First-principles data

Te2MoO9 [P-3m1]; DFT (r2SCAN) (remark: doubtful: it includes the strain energy of another functional's geometry); E$_{form}$ -1.26 eV atom⁻¹
In2AlP3 [I-4m2], (100) surface, 8.1 Å film; DFT (LDA); conduction band minimum below the vacuum level 4.35 eV
orthorhombic ordered Zr$_{0.5}$Ti$_{0.5}$O$_{2}$ [Pmn2$_{1}$]; PW91 (remark: doubtful: it includes the strain energy of another functional's geometry); E$_{form}$ -3.23 eV atom⁻¹; vs experimental value: ZrTiO4 (Pbcn): formation enthalpy -2024.1 kJ/mol (298 K)
tetragonal magnesium scandium sulfide (MgSc$_{2}$S$_{4}$) [I4$_{1}$/amd], Pb-for-Sc substitution (Pb$_\text{Sc}$), on 1 of 8 sublattice sites; DFT (r2SCAN); energy of substitution 5.24 eV
α-GeSe [Pnma], sheet, 3 layers; DFT (LDA); valence band maximum below the vacuum level 4.76 eV; vs experimental value: GeSe (orthorhombic layered, Pnma): ionisation energy 5.48 eV (XPS)
tetragonal MgCdHgZnTe$_{4}$ [I$\bar{4}$], neutral missing Cd atom (v$_\text{Cd}$), 32-atom supercell, elemental reference states; DFT (LDA) (remark: doubtful); energy of formation 2.29 eV
GeSi2N4 [P21/m], (010) surface, 7.4 Å film; DFT-PBEsol; nearest-neighbor distance averaged over all atoms 1.708 Å; slab thickness between the outermost nuclei 6.521 Å; minimum nearest-neighbour distance 1.609 Å
trigonal B$_{2}$NAs [P3m1]; PBEsol0; calculated band-gap energy 1.02 eV
TiMo3N4 [P-6m2], Bi substituting for Mo (site 2 of 2), 1 in 12; DFT-PBE; density of states N(E) averaged over approximately E$_{F}$ ± 0.4 eV 0.427 states/eV per atom
Ti2CuAl [Pmmm], (110) surface, 4.6 Å film; SevenNet-l3i5 (machine-learned potential); surface energy 1.30 J/m2
orthorhombic HfTaSi(0 1 0) slab [Ima2], 6.3 Å thick layer; DFT-PBE (remark: doubtful: it includes the strain energy of another functional's geometry); surface energy 3.03 J/m2
wurtzite lithium bromide [P6$_{3}$mc]; DFT-PBEsol; E$_{form}$ -1.66 eV atom⁻¹; vs experimental value: LiBr (NaCl type, Fm-3m): formation enthalpy -83.9 kcal/mol (298 K)